DFT results

| Compound | Symmetry | Case | Method | Result | measured |
|---|---|---|---|---|---|
| rhombohedral Pt2IrTe4 | R-3m | - | r²SCAN+rVV10 | magnetic moment 0.0 μ_B/atom | - |
| cubic WOsSi | F-43m | - | HSE06 | calculated minimum direct band gap 1.18 eV | - |
| orthorhombic Cs2Mn4Sb3H | Amm2 | - | r²SCAN+rVV10 | maximum magnetic moment on an individual atom 3.77 μ_B; magnetization 0.00 T; energy of the lowest non-ferromagnetic order relative to the ferromagnetic state -287 meV per magnetic atom | - |
| TiMo | Pm-3m | - | PBE | average volume per atom 16 Å3/atom | - |
| tetragonal TiWO4 | I41md | - | r²SCAN+U | crystallographic density D_x 7.39 g/cm^3 | - |
| trigonal CdHfN2 | P3m1 | - | DD-r²SCANH with spin-orbit coupling | E_g^dir − E_g (DD-r2SCANH) 0.00 eV | - |
| monoclinic Rb3Pd2Sc3Se10 | C2/m | no spin | r²SCAN+rVV10 | calculated minimum direct band gap 0.62 eV | - |
| tetragonal KPrTe4 | P4/nbm | - | r2SCAN | average volume per atom 36 Å3/atom | volume 34.89 Å³/atom (diffraction) |